{"compound": "CeO₄Rb₂Sr", "space_group": "P2/m", "method": "r²SCAN", "atomic volume [Å^3/atom]": 19}
{"compound": "Rb4U3Se10", "space_group": "I4/mmm", "method": "r2SCAN+rVV10", "atomic volume [Å^3/atom]": 34}
{"compound": "Cs₂F₆Os", "space_group": "P-3m1", "method": "r²SCAN", "atomic volume [Å^3/atom]": 19}
{"compound": "InO₈Re₂Tl", "space_group": "P-3m1", "method": "r²SCAN", "atomic volume [Å^3/atom]": 23}
{"compound": "V4FeRu", "space_group": "P4/mmm", "method": "r²SCAN", "atomic volume [Å^3/atom]": 13}
{"compound": "ClGaO₂Sr", "space_group": "C2/m", "method": "r²SCAN", "atomic volume [Å^3/atom]": 18}
{"compound": "Ag2In3", "space_group": "P-3m1", "method": "r²SCAN", "atomic volume [Å^3/atom]": 23}
{"compound": "PtSi₂", "space_group": "Fm-3m", "method": "r²SCAN", "atomic volume [Å^3/atom]": 16}
{"compound": "Ga₂Mg₃Ni₄", "space_group": "C2/m", "method": "r²SCAN", "atomic volume [Å^3/atom]": 15}
{"compound": "CrHf₃Li₄S₈", "space_group": "R-3m", "method": "r²SCAN", "atomic volume [Å^3/atom]": 17}
{"compound": "YFe2GaC", "space_group": "Cmcm", "method": "r²SCAN", "atomic volume [Å^3/atom]": 14}
{"compound": "IrPdSb₄", "space_group": "P2₁/c", "method": "r²SCAN", "atomic volume [Å^3/atom]": 23}
{"compound": "GeNi₅P₂", "space_group": "Immm", "method": "r²SCAN", "atomic volume [Å^3/atom]": 12}
{"compound": "KInH", "space_group": "R-3m", "method": "r2SCAN+rVV10", "atomic volume [Å^3/atom]": 26}
{"compound": "Co₂Ga₃Sc", "space_group": "P6/mmm", "method": "r²SCAN", "atomic volume [Å^3/atom]": 15}
{"compound": "NiSZr₃", "space_group": "Pnma", "method": "r²SCAN", "atomic volume [Å^3/atom]": 19}
{"compound": "Mo₄Nb₅V₂", "space_group": "C2/m", "method": "r²SCAN", "atomic volume [Å^3/atom]": 16}
{"compound": "K3SbCl7", "space_group": "Cm", "method": "r2SCAN+rVV10", "atomic volume [Å^3/atom]": 30}
{"compound": "FeNaO₆Sr₃", "space_group": "R-3c", "method": "r2SCAN+U", "atomic volume [Å^3/atom]": 13}
{"compound": "AsLi₄S₈Y₃", "space_group": "R-3m", "method": "r²SCAN", "atomic volume [Å^3/atom]": 20}
{"compound": "NaBi6O4(AsO4)4", "space_group": "P-1", "method": "r²SCAN", "atomic volume [Å^3/atom]": 14}
{"compound": "BaF₄Sn", "space_group": "R-3m", "method": "r²SCAN", "atomic volume [Å^3/atom]": 18}
{"compound": "C₈H₉BrN₂O₄", "space_group": "P-1", "method": "r2SCAN+rVV10", "atomic volume [Å^3/atom]": 10, "experimental value": "volume 10.47 Å³/atom (100 K, diffraction)"}
{"compound": "MgPd₄Ta", "space_group": "C2/m", "method": "r²SCAN", "atomic volume [Å^3/atom]": 16}